Computed values

PBEsol+SOC run on Co4 Ni1 (space group No. 71), (001)-oriented surface, film thickness 6.1 Å finished: work function Φ = 4.55 eV
PET-OMat-S (machine-learned potential) run on La4Co2PdAuC2 (space group I4/mmm) finished: enthalpy of formation = -0.47 eV atom⁻¹
N12 run on Mg1 O6 W2 (space group No. 31) finished: DOS within ~0.4 eV of EF = 0.352 states/eV per atom
SevenNet-0 (machine-learned potential) run on Fe (space group No. 166), (0001)-oriented surface, film thickness 13.5 Å finished: E_surf = 1.31 J m-2; vs lab value: Fe (phase not stated): mean surface energy = 2 J/m² (high temperature, creep of wires)
r²SCAN run on Cd6 Mg1 S3 Te4 (space group No. 160), neutral Cd monovacancy (site 3 of 6), 42-atom simulation cell finished: average nearest-neighbor outward relaxation at the defect site = -0.271 Å, maximum host-atom displacement Δr_max = 0.325 Å
r²SCAN run on Al4 Cu3 Ti7 (space group No. 99), Nb dopant on a Ti site (site 3 of 7), 7.14% Nb doping finished: lattice parameter along the a axis = 2.802 Å, unit-cell parameter c = 27.13 Å, avg. dopant–NN distance (12 neighbors) = 2.752 Å, relative change in mean atomic volume = 0.360 %
r²SCAN run on Ag2 Bi1 Cl6 Li1 (space group No. 146), neutral Ag monovacancy (site 2 of 2), 30-atom simulation cell finished: total spin moment per cell = 1 Bohr magnetons, maximum local spin moment = 0.148 Bohr magnetons
r²SCAN run on Al1 Au2 (space group No. 36), neutral Au monovacancy (9-fold site), 36-atom simulation cell finished: average nearest-neighbor outward relaxation at the defect site = -0.168 Å, maximum host-atom displacement Δr_max = 0.519 Å
HSE03 run on Au1 P1 Sr1 (space group No. 187) finished: DOS within ~0.4 eV of EF = 0.184 states/eV per atom
PET-OMAD-S (machine-learned potential) run on Tl5In3Te4 (space group P3m1) finished: shear modulus (VRH average) = 11.60 GPa, aggregate Young's modulus Y (VRH) = 30.10 GPa, highest zone-center phonon frequency of the computed cell = 114.8 cm-1, energy of mixing ΔE_mix (reference states: In2Te and Tl2Te, both in space group P-3m1) = 5.583 meV per atom, Voigt-Reuss-Hill Poisson ratio ν_VRH = 0.298, longitudinal acoustic velocity (polycrystalline average) = 2.228 km s⁻¹
r²SCAN run on Ca1 Ga1 Ir2 Si1 (space group No. 129) finished: DOS within ~0.2 eV of EF = 0.299 states/eV per atom
r²SCAN run on Bi1 In1 Ni1 (space group No. 216), (110)-oriented surface, film thickness 6.7 Å finished: work function Φ = 4.40 eV
r²SCAN run on 3R-CuAlO2, P dopant on an O site, 1 of 14 replaced finished: lattice parameter along the a axis = 2.889 Å, unit-cell parameter c = 17.39 Å, avg. dopant–NN distance (4 neighbors) = 2.236 Å, relative change in mean atomic volume = 5.866 %
HSE06 run on As2 Cr3 O2 Sr2 (space group No. 5) finished: DOS within ~0.4 eV of EF = 0.222 states/eV per atom, spin polarisation in the vicinity of the Fermi level = 17.85 %, maximum local spin moment = 3.465 Bohr magnetons; vs lab value: As2 Cr3 O2 Sr2 (I4/mmm): ordered moment = 2.68 μB (for Cr, neutron powder diffraction)
r²SCAN run on Pt6 Rh2 Ru1 (space group No. 12), neutral Pt monovacancy (next to 6 Pt, 5 Rh and 1 Ru), vs. pure elements, 36 atoms/cell finished: formation energy = 1.09 eV
MACE-MPA-0 (machine-learned potential) run on ScZrTiAl (space group P4/nmm), (100) surface, 8.3 Å film finished: E_surf = 1.42 J m-2